| Formula | Symmetry | Method | Result | experiment |
|---|---|---|---|---|
| rhombohedral perovskite CoLaO$_{3}$ | - | r2SCAN+U | crystallographic density D$_{x}$ 7.05 g/cm3 | density 7280 kg/m³ (298 K, theoretical density from lattice constants) |
| V2OsB2 | P4/mbm | PBE | shear modulus μ 195 GPa; Young's modulus E 480 GPa | - |
| NaNO$_{2}$ | Imm2 | r2SCAN+rVV10 | formation energy from the elements -1.0 eV per atom | formation enthalpy -359 kJ/mol (298 K, tabulated standard enthalpy) |
| Hg$_{3}$Tl$_{2}$S$_{4}$ | C2/c | HSE06 | calculated minimum vertical gap between the valence and conduction bands 2.38 eV | - |
| LiTlSe2 | P-4m2 | HSE06 | calculated bandgap 1.1 eV | - |
| CuLi$_{5}$O$_{4}$ | C2/m | HSE06 | calculated minimum vertical gap between the valence and conduction bands 1.61 eV | - |
| stannite-type SnCdCu$_{2}$Te$_{4}$ | - | r2SCAN+rVV10 | bulk modulus B$_{0}$ 52 GPa | - |
| Al2SnO5 | C2/c | r2SCAN | bulk modulus B$_{0}$ 214 GPa | - |
| VFe$_{2}$O$_{5}$ | C2/c | r2SCAN+U | crystallographic density D$_{x}$ 4.90 g/cm3; energy above the convex hull of competing phases 28 meV per atom | - |
| FeMoO4 | P-1 | r2SCAN+U | volume per atom 11 Å³/atom | - |
| Bi$_{5}$MgLa$_{3}$ | P6$_{3}$/mcm | r2SCAN+rVV10 | magnetic moment 0.0 μB/atom | - |
| trirutile CrLi$_{2}$F$_{6}$ | - | PBE | magnetic moment 0.2 μB/atom | - |
| Mn$_{6}$BiO$_{8}$ | Fm$\bar{3}$m | r2SCAN | volume per atom 12 Å³/atom | - |
| MnF3 | P4/mbm | r2SCAN+U | crystallographic density D$_{x}$ 3.33 g/cm3; energy above the convex hull of competing phases 23 meV per atom; N(E$_{F}$) 0.13 per eV per atom | MnF3 (triclinic, distorted rhombohedral, P-1): density 3.66 g/cm³ (powder, X-ray diffraction) |
| BeScSi$_{2}$ | P4/nmm | PBE | crystallographic density D$_{x}$ 3.13 g/cm3; energy above the convex hull of competing phases 34 meV per atom; cohesive energy E$_{c}$ 4.64 eV per atom; N(E$_{F}$) 0.34 per eV per atom | - |
| NaCuCd3S4 | R3m | r2SCANh | formation energy from the elements -0.8 eV per atom | - |